Simulation summary

tetragonal CaF9Na2Pa (No. 123)
functional: r2SCAN
enthalpy of formation: -3.72 eV/atom

litharge-type stannous oxide
functional: PBE
enthalpy of formation: -1.26 eV/atom
experiment: formation enthalpy -285.8 kJ/mol (298 K, Barin thermochemical tables)

monoclinic Cl5CuLi4 (No. 12)
functional: r2SCAN
enthalpy of formation: -1.75 eV/atom

CsClO4 (Pnma)
functional: r2SCAN
enthalpy of formation: -0.75 eV/atom
experiment: formation enthalpy -434.4 kJ/mol (H0_2, 298.15 K)

BaHg2ZnTe4 (I-42m)
functional: r2SCAN+rVV10
enthalpy of formation: -0.67 eV/atom

orthorhombic AlBNi (No. 62)
functional: PBE
enthalpy of formation: -0.26 eV/atom

rhombohedral Cl3InMn (No. 148)
functional: r2SCAN+rVV10
enthalpy of formation: -1.37 eV/atom

Cs2AgAu (Cmcm)
functional: r2SCAN
enthalpy of formation: -0.16 eV/atom

tetragonal MgTe5Zn4 (No. 82)
functional: r2SCAN+rVV10
enthalpy of formation: -0.62 eV/atom

rhombohedral cobalt(III) oxyhydroxide (CoO(OH)) (No. 160)
functional: r2SCAN
enthalpy of formation: -1.25 eV/atom

hexagonal CaSnZn (No. 186)
functional: r2SCAN
enthalpy of formation: -0.59 eV/atom

monoclinic Li2O6RuTa (No. 7)
functional: r2SCAN
enthalpy of formation: -2.19 eV/atom

TlLu2Cl7 (R3)
functional: HSE06
enthalpy of formation: -2.13 eV/atom

FeGa2 (I-42d)
functional: r2SCAN
enthalpy of formation: 0.02 eV/atom

orthorhombic Ba2MoO5 (No. 62)
functional: r2SCAN
enthalpy of formation: -2.82 eV/atom